First-principles data

- ilmenite magnesium metatitanate: DFT-PBEsol compression modulus 173 GPa [experiment: bulk modulus 161 GPa (single crystal, high-pressure single-crystal X-ray diffraction)]
- HfRu2Si2 in I4/mmm: SevenNet-0 (machine-learned potential) compression modulus 166 GPa
- SrCaSnO4 in Pmc2_1, orthorhombic: rigid-ion Morse (force field) compression modulus 114 GPa
- Nb3WCN2 in Imm2, orthorhombic: DFT-PBEsol compression modulus 316 GPa
- BaSrGe in F-43m, cubic: PET-OMAD-S (machine-learned potential) compression modulus 25 GPa
- Sr2Au2CoO2S2 in I4/mmm, tetragonal: MACE-MPA-0 (machine-learned potential) compression modulus 72 GPa
- Ti3VGa2N2 in P3m1, trigonal: DFT-PBEsol compression modulus 179 GPa
- ordered Sr2.5Ca0.5Ag2In in C2/m, monoclinic: PET-OMat-S (machine-learned potential) compression modulus 29 GPa